Hg6S2Se3Te in P3m1 by Stillinger-Weber (force field) => elastic stiffness c44 17.28 GPa, isotropic Poisson ratio (VRH) 0.347, longitudinal acoustic velocity (polycrystalline average) 3.100 km s⁻¹, polycrystalline shear wave velocity 1.502 km s⁻¹, Debye temperature from elastic constants 165.7 K
Cd4BeTe5 in R3m by PET-MAD-S 1.6 (machine-learned potential) => elastic stiffness c44 11.67 GPa, isotropic Poisson ratio (VRH) 0.346, longitudinal acoustic velocity (polycrystalline average) 3.242 km s⁻¹, polycrystalline shear wave velocity 1.572 km s⁻¹, Debye temperature from elastic constants 164.6 K
ZrSSe in P3m1 by PBE+D3(BJ) => elastic stiffness c44 13.50 GPa
2H-ZnS by PET-MAD-S 1.6 (machine-learned potential) => elastic stiffness c44 27.85 GPa, isotropic Poisson ratio (VRH) 0.309, longitudinal acoustic velocity (polycrystalline average) 5.385 km s⁻¹, polycrystalline shear wave velocity 2.833 km s⁻¹, Debye temperature from elastic constants 349.7 K [measured: C44 = 28.6 GPa, Poisson's ratio = 0.31 (single crystal); ZnS (cubic, F-43m): Debye temperature = 315 K (300 K); ZnS (phase not stated): longitudinal speed of sound = 5.47 km/s; ZnS (sphalerite, F-43m): transverse speed of sound = 2.56 km/s]
TiPbSr2O6 in P4/mmm by MACE-MPA-0 (machine-learned potential) => elastic stiffness c44 62.41 GPa
Sn2Au3Co3 in P-6m2 by PET-OMat-S (machine-learned potential) => elastic stiffness c44 45.39 GPa, isotropic Poisson ratio (VRH) 0.419
CaBaC2O6 in R-3m by MACE-MPA-0 (machine-learned potential) => elastic stiffness c44 10.57 GPa, isotropic Poisson ratio (VRH) 0.338, longitudinal acoustic velocity (polycrystalline average) 4.952 km s⁻¹, polycrystalline shear wave velocity 2.451 km s⁻¹, Debye temperature from elastic constants 334.6 K
Zn2HgCdTe4 in I-4 by PET-OMat-S (machine-learned potential) => elastic stiffness c44 23.79 GPa, isotropic Poisson ratio (VRH) 0.302, longitudinal acoustic velocity (polycrystalline average) 3.179 km s⁻¹, polycrystalline shear wave velocity 1.692 km s⁻¹, Debye temperature from elastic constants 175.7 K